Ti8Pb (space group I4/mmm) by GFN1-xTB (tight binding) (remark: doubtful: it relaxed to a cell whose proportions differ from the given one's by over 8%) -> average volume per atom 18 Å3/atom
rock-salt CdSe, +5.4% [110]/[001] shear strain by rSCAN -> E_strain 6.522 meV atom⁻¹, τ 1.690 GPa
Li2ZnTi3O8 (space group P2_13, No. 198), +0.8% biaxial strain parallel to (001) by GGA-PBEsol -> theoretical minimum vertical band gap 3.228 eV
Sr2NiTaO6 (space group Fm-3m) by CHGNet 0.3.0 (machine-learned potential) -> bulk modulus B 133 GPa
PbHg2Se2Te (space group P3m1, No. 156) by r²SCAN -> N(E) within ~0.2 eV of EF 0.214 states/eV per atom
Ga2AlAsSe3 (space group Cm, No. 8) by GGA-PBEsol -> effective mass of electrons 0.10 m_e
ordered GaBr1.5I1.5 (space group P-6, No. 174), P = 3 GPa by r2SCAN+D3(BJ) -> average volume per atom 32 Å3/atom
Na2BiSbO4 (space group C2) by HSE -> theoretical bandgap 2.0 eV
beta-V2O5, uniaxially strained by +3% along [010] by rMS-RPBEl -> theoretical minimum vertical band gap 1.905 eV; vs measured: unstrained V2O5 (Pmmn): smallest direct gap = 2.3 eV (powder, diffuse reflectance)
CsAuF4 (space group P4/mmm) by r2SCAN+rVV10 -> theoretical bandgap 0.0 eV
CsPtF6 (space group R-3m, No. 166), uniaxially strained by -2% along [1-100] by GGA-PBEsol -> average volume per atom 18 Å3/atom
ordered AlSBr0.25Cl0.25I0.5 (space group P1, No. 1) by HSE06+D3 -> theoretical minimum vertical band gap 2.828 eV
La8Cu2Ag (space group C2/m) by PET-MAD-S 1.6 (machine-learned potential) -> bulk modulus B 30 GPa
Zr4Pt2NiPd (space group Pm, No. 6), +0.8% biaxial strain parallel to (001) by PET-MAD-S 1.6 (machine-learned potential) -> average volume per atom 19 Å3/atom
GePb3 (space group Pmmn, No. 59) by r²SCAN -> average volume per atom 37 Å3/atom
C52H32N6 (space group P-1), at 0.5 GPa by HSE06+D3 -> lattice constant a 8.310 Å, b 8.586 Å, unit cell dimension c 14.35 Å, mass density 1.379 g cm⁻³, mean nearest-neighbor separation 1.162 Å, minimum distance from C to its nearest neighbors 1.078 Å; vs measured: C52H32N6 (P-1): a = 8.654, b = 8.868, c = 14.316 Å (single crystal, 295 K, single-crystal X-ray diffraction, on the paper's own axes)